compound, symmetry, system, functional, remark, computed band gap [eV], expt.
AgI3, R-3m, at 3 GPa, HSE06, -, 0.7, -
Fe1 Ta2 W1, P4/mmm, spins alternating (110) planes, BLYP+SOC, -, 0.0, -
orpiment (arsenic(III) sulfide), P2_1/c, "+2% biaxial strain in the (010) plane, other dimensions held", r²SCAN+D3(BJ), -, 2.2, "unstrained As2S3 (orpiment, P21/c): band gap 2.6 eV (approximate)"
Mg4 Pb1 Pd6 Sn1, C2/m, -, r²SCAN, -, 0.0, -
C3 Ge3 Si5 Zr1, P3m1, -, PBEsol, -, 0.0, -
H2InCl5, P1, -, r²SCAN, -, 4.2, -
Ag1 C4 P3, Ima2, -, HSE06+D3(BJ), doubtful, 0.4, -
Rb1 S4 Sc2 Tl1, P-6m2, -, HSE06, -, 2.2, -
La1 Te2 Tl1, R-3m, -, GW (G0W0@PBE), -, 1.9, -
WCo4Cu, F-43m, -, PBEsol, -, 0.0, -
K2 S1 Se3 Sr1 Zn2, P-1, -, r²SCANh, -, 2.9, -
Ce1 Cs2 I6, P-3m1, -, M06-SX, -, 2.2, -
LuAgMo2O8, P-3m1, -, N12-SX, -, 4.8, "LuAgMo2O8 (scheelite-type, I41/a): band gap 3.08 eV"
C31H16Br2N9, P-1, -, r²SCAN+D3(BJ), doubtful: the gap is so narrow that the bands may be crossed or inverted, 0.0, -
Al1 In2 N4 Y1, I4/mmm, -, LAK, -, 1.1, -
ZrMo2Mn, F-43m, -, PBEsol, -, 0.0, -
I4 Na2 Pb1, Imma, -, HSE06, -, 2.0, -
W2MoS2Se2Te2, P3m1, -, HSE06+D3(BJ), -, 0.2, -
Ba3 Ge2 O6 Sr1, P-3m1, -1% biaxial strain in the (10-10) plane, B1WC, -, 3.2, -
C1 Cs1 N5 O2, Cc, -, GW (G0W0@PBE), -, 6.4, -
Ge2 Ni1 Pd1, P2_1/m, at 12 GPa, HSE06, -, 0.0, -
A15 Nb3Sn, Pm-3n, -2% biaxial strain in the (110) plane, r²SCAN-L, -, 0.0, "unstrained Nb3Sn (A15, Pm-3n): band gap 0 eV (a metal, no gap)"
KRuO3, Pm-3m, -, optB86b-vdW, -, 0.0, -
C11H13ClN2O, P-1, "+1.5% uniaxial strain along [100], other dimensions held", MS-B86bl, -, 3.5, -
C18H12N2O2, C2, -, HSE06+D3(BJ), -, 3.7, -
SrPb3Po4, Pm-3m, -, B1WC, -, 0.9, -
ZrTiO4, I-4m2, -, evGW@r²SCAN, -, 4.9, "ZrTiO4 (alloy, Pbcn): band gap 3.65 eV (diffuse reflectance at room temperature)"
MgLi2SiS4, Aem2, -, HSE03, -, 0.6, -
Ir1 Ta4, I4/m, -, HSE06, -, 0.0, -
N1 Zn6, P-31m, on the lattice of Cr6N, PBEsol, -, 0.0, -
ordered Sr0.8Ca0.2S, I4/mmm, -, DD-PBE0, -, 3.8, -
Hf3 S6 Se2 Zr1, C2/m, -, HSE06, -, 1.3, -